DFT results

At the r2SCAN level, Mn6Pd7Ge5 (space group No. 44) shows a bulk modulus B0 of 122 GPa. At the r2SCAN level, ordered CuMn2Te0.5Se3S0.5 (space group No. 166) shows a bulk modulus B0 of 70 GPa. At the r2SCAN level, ordered NaIn0.4Ga0.6O2 (space group No. 12) shows a bulk modulus B0 of 122 GPa. According to r2SCAN+rVV10, Rb31Ga(BF4)2Br24Cl6 (space group No. 35) has a bulk modulus B0 of 16 GPa. At the r2SCAN+rVV10 level, Cs2NaAsO3 (space group No. 198) shows a bulk modulus B0 of 24 GPa. Measurements on Au (Fm-3m) find a bulk modulus of 173.2 GPa (298 K, isothermal). According to r2SCAN, Au (space group No. 213) has a bulk modulus B0 of 136 GPa. At the r2SCAN level, OsSiAsP (space group No. 62) shows a bulk modulus B0 of 171 GPa. At the r2SCAN level, ordered Hf0.25Zr0.75SnO3 (space group No. 7) shows a bulk modulus B0 of 44 GPa. Experimentally, Bi2Te3 (R-3m) has a bulk modulus of 37.4 GPa (at room temperature). At the r2SCAN+rVV10 level, Bi2Te3 (space group No. 227) shows a bulk modulus B0 of 6 GPa. According to r2SCAN+rVV10, Nb3TeBrCl6 (space group P3m1) has a bulk modulus B0 of 24 GPa. According to r2SCAN+rVV10, CuGaTeSe (space group I212121) has a bulk modulus B0 of 64 GPa. At the r2SCAN level, Mg2PN3 (space group No. 9) shows a bulk modulus B0 of 159 GPa. At the r2SCAN+D4 level, AlMo3Si2ON8H3 (space group No. 8) shows a bulk modulus B0 of 114 GPa. At the r2SCAN level, TmLu3Al8 (space group No. 156) shows a bulk modulus B0 of 90 GPa. At the r2SCAN level, Co7Ge (space group No. 25) shows a bulk modulus B0 of 206 GPa. At the r2SCAN+rVV10 level, Sr24MoSi7O7N (space group No. 1) shows a bulk modulus B0 of 50 GPa. At the r2SCAN+rVV10 level, ScSbSe3 (space group No. 70) shows a bulk modulus B0 of 41 GPa. At the r2SCAN+U level, Mg7NiMo16O32 (space group No. 35) shows a bulk modulus B0 of 158 GPa. At the r2SCAN level, Sr4Ir6O19 (space group No. 197) shows a bulk modulus B0 of 112 GPa. According to r2SCAN, Zr5MnSi3 (space group No. 189) has a bulk modulus B0 of 127 GPa. At the r2SCAN+rVV10 level, Rb3Ga13As10 (space group No. 200) shows a bulk modulus B0 of 56 GPa. At the r2SCAN level, CsRu2As2 (space group No. 139) shows a bulk modulus B0 of 43 GPa. At the r2SCAN level, Y7Pd2Au (space group Cmc21) shows a bulk modulus B0 of 59 GPa. According to r2SCAN, trigonal Y2O2S has a bulk modulus B0 of 127 GPa.